Simulation summary

Compound & Symmetry & System & Theory & Remark & Result & measured \\
\hline
BaSrMg4Cu4 & Cmmm & - & r2SCAN & - & average DOS within approximately ±0.4 eV of the Fermi level 0.536 states/eV per atom; maximum phonon frequency at Γ (simulation cell) 251.3 cm-1; mixing enthalpy with respect to I4/mmm BaMg₂Cu₂ and I4/mmm SrMg₂Cu₂ 4.023 meV per atom & - \\
Cr3Si-type Ta₃Pt & - & - & PBEsol & doubtful: the average over energy may be far from the value at the Fermi level itself, and can even change the other way & average DOS within approximately ±0.4 eV of the Fermi level 0.996 states/eV per atom & - \\
Sc₂RuIr & Cmmm & - & PBEsol & doubtful: it relaxed to a cell whose proportions differ from the given one's by over 8% & average DOS within approximately ±0.4 eV of the Fermi level 0.523 states/eV per atom & - \\
copper germanium telluride (Cu₂GeTe₃) & Cm & - & SCAN & - & average DOS within approximately ±0.4 eV of the Fermi level 0.207 states/eV per atom & - \\
PbNi₂Sn₂O₇ & I4/mmm & - & LDA & not the ground state & average DOS within approximately ±0.4 eV of the Fermi level 0.323 states/eV per atom; spin polarisation of the electronic states near the Fermi level -31.52 %; maximum local spin moment 1.385 Bohr magnetons & - \\
CaPtGeSi₂ & Fmm2 & - & optB88-vdW & - & average DOS within approximately ±0.4 eV of the Fermi level 0.305 states/eV per atom & - \\
La₄SnSe₃ & I4/mmm & - & PBEsol & - & average DOS within approximately ±0.4 eV of the Fermi level 0.478 states/eV per atom & - \\
GeGa₄STe₆ & P3̄m1 & - & r²SCAN+rVV10 & - & average DOS within approximately ±0.4 eV of the Fermi level 0.346 states/eV per atom & - \\
ordered ZrMoAl₀.₇₅Ga₀.₂₅ & Amm2 & -1.2% biaxial strain in the (001) plane & LDA & - & average DOS within approximately ±0.4 eV of the Fermi level 0.552 states/eV per atom & - \\
Pt2InF8 & C2/m & +1% biaxial strain in the (010) plane & HSE06 & - & average DOS within approximately ±0.4 eV of the Fermi level 0.161 states/eV per atom & - \\
ordered Ti₃W₀.₅Mo₀.₅C₂ & R3m & - & HSE03+SOC & - & average DOS within approximately ±0.4 eV of the Fermi level 0.583 states/eV per atom & - \\
Ta3Se2 & I4/mmm & - & HSE06 & - & average DOS within approximately ±0.4 eV of the Fermi level 0.405 states/eV per atom & - \\
TaMo2C3 & P-6m2 & - & WC & - & average DOS within approximately ±0.4 eV of the Fermi level 0.399 states/eV per atom & - \\
Y2Rh4Al3Ga & Amm2 & - & LDA & - & average DOS within approximately ±0.4 eV of the Fermi level 0.492 states/eV per atom & - \\
TiTa₂V₃N₆ & P3m1 & on the lattice of TiTa2Nb3N6 & HSE06 & - & average DOS within approximately ±0.4 eV of the Fermi level 0.097 states/eV per atom; spin polarisation of the electronic states near the Fermi level -13.75 %; maximum local spin moment 0.674 Bohr magnetons & - \\
AlGaPN & I4̄m2 & - & r2SCAN & - & average DOS within approximately ±0.4 eV of the Fermi level 0.285 states/eV per atom; maximum phonon frequency at Γ (simulation cell) 486.9 cm-1 & - \\
MgLaY & I4mm & +2.25% shear strain between [110] and [001] & HSE06 & - & average DOS within approximately ±0.4 eV of the Fermi level 0.988 states/eV per atom; E_strain 1.665 meV per atom; shear stress component 0.763 GPa & - \\
B2 ScPt & Pm3̄m & - & revTPSS & - & average DOS within approximately ±0.4 eV of the Fermi level 0.625 states/eV per atom & - \\
YMn₂Ge₂ & I4/mmm & - & r2SCAN & - & average DOS within approximately ±0.4 eV of the Fermi level 0.490 states/eV per atom; spin polarisation of the electronic states near the Fermi level -40.40 %; maximum local spin moment 3.809 Bohr magnetons & ordered moment = 2.23 μB (for Mn, 2 K, neutron powder diffraction) \\
ScNi₂Zn & Immm & - & HSE06 & - & average DOS within approximately ±0.4 eV of the Fermi level 0.534 states/eV per atom & - \\
LaHfGa2 & Cmmm & - & HISS & - & average DOS within approximately ±0.4 eV of the Fermi level 0.643 states/eV per atom & - \\
Al₈N₅P₃ & P3m1 & - & HSE06 & - & average DOS within approximately ±0.4 eV of the Fermi level 0.026 states/eV per atom & - \\
TaVIr10 & C2/m & - & LDA & - & average DOS within approximately ±0.4 eV of the Fermi level 0.722 states/eV per atom & - \\
Rh₃Cu₆In₂Sn & C2/m & - & HSE06 & - & average DOS within approximately ±0.4 eV of the Fermi level 0.246 states/eV per atom; mixing enthalpy with respect to P4/mmm RhCu₂In and P4/mmm RhCu₂Sn -9.070 meV per atom & - \\
Fe₅CoAl₃Si₃ & Imm2 & - & r2SCAN & - & average DOS within approximately ±0.4 eV of the Fermi level 0.574 states/eV per atom; maximum phonon frequency at Γ (simulation cell) 418.8 cm-1; mixing enthalpy with respect to Fm3̄m Co₂AlSi and Fm3̄m Fe₂AlSi -24.23 meV per atom & - \\
Ca₄Cd & P1̄ & - & r2SCAN & - & average DOS within approximately ±0.4 eV of the Fermi level 0.881 states/eV per atom & - \\
SrTaP₂O₈ & C2/m & +1% biaxial strain in the (001) plane & LDA & - & average DOS within approximately ±0.4 eV of the Fermi level 0.437 states/eV per atom & - \\
Mg2Rh & C2/m & - & r²SCAN+rVV10 & - & average DOS within approximately ±0.4 eV of the Fermi level 0.315 states/eV per atom & - \\
Nb₂Mo₃Si & Cmmm & - & TPSS & - & average DOS within approximately ±0.4 eV of the Fermi level 0.756 states/eV per atom & - \\
IrGe & P6₃/mmc & - & WC & - & average DOS within approximately ±0.4 eV of the Fermi level 0.386 states/eV per atom & - \\
LuTi₂AlGa₃ & Fmm2 & - & r2SCAN & - & average DOS within approximately ±0.4 eV of the Fermi level 0.741 states/eV per atom; maximum phonon frequency at Γ (simulation cell) 365.1 cm-1; mixing enthalpy with respect to I4/mmm LuTi₂Ga₄ and I4/mmm LuTi₂Al₄ -2.855 meV per atom & - \\
In2B5P3As4 & R3m & - & HSE06 & doubtful: this method may have relaxed the cell to another structure than the given one & average DOS within approximately ±0.4 eV of the Fermi level 0.122 states/eV per atom & - \\